Simulation summary

[PBE+D3(BJ)] Sc2SeTe2 [R-3m, No. 166]: E_form = -1.3 eV per atom
[TPSS] moganite (silica) (remark: doubtful: it includes the strain energy of another functional's geometry): E_form = -2.9 eV per atom; vs expt.: SiO2 (alpha quartz, P3121): formation enthalpy = -910.94 kJ/mol
[PBEsol] Hf2SiGe3N8 [Cm, No. 8] (remark: doubtful): E_form = -0.7 eV per atom
[PBE] L12 TiPd3 (remark: doubtful: it includes the strain energy of another functional's geometry): E_form = -0.6 eV per atom; vs expt.: TiPd3 (P63/mmc): formation enthalpy = -260 kJ/mol (powder, direct synthesis calorimetry)